Compound & Symmetry & Theory & Result & measured \\
\hline
orthorhombic-I hafnium oxide & Pbca & HSE06 & theoretical min. direct gap 6.13 eV; theoretical E$_g$ (with SOC) 5.96 eV & HfO2 (monoclinic, P21/c): smallest direct gap = 5.61 eV (powder, 300 K, diffuse reflectance); HfO2 (phase not stated): band gap = 5.5 eV (bulk) \\
K2Se2O7 & C2/c & HSE06 & theoretical min. direct gap 5.46 eV; theoretical E$_g$ (with SOC) 5.37 eV & - \\
MgGa2SiN4 & Pmn21 & HSE06 & theoretical min. direct gap 4.39 eV & - \\
MgZnSnO$_4$ & P4$_1$22 & HSE06 & theoretical min. direct gap 4.18 eV; theoretical E$_g$ (with SOC) 4.00 eV & - \\
Ag$_2$HgGeTe$_4$ & I$\bar{4}$ & HSE06 & theoretical min. direct gap 0.55 eV; theoretical E$_g$ (with SOC) 0.28 eV & - \\
AgZn2AlSe4 & I-42m & HSE06 & theoretical min. direct gap 2.21 eV; theoretical E$_g$ (with SOC) 2.13 eV & - \\
CuIn$_5$Se$_4$S$_4$ & P$\bar{4}$2m & HSE06 & theoretical min. direct gap 1.36 eV; theoretical E$_g$ (with SOC) 1.34 eV & CuIn5Se4S4 (phase not stated): band gap = 1.3 eV (film, spray pyrolysis) \\
Cs$_2$Sn$_3$I$_8$ & C2/m & HSE06 & theoretical min. direct gap 2.94 eV; theoretical E$_g$ (with SOC) 2.72 eV; crystallographic density D$_x$ 3.97 g/cc; decomposition energy (negative if stable) 14 meV/atom & - \\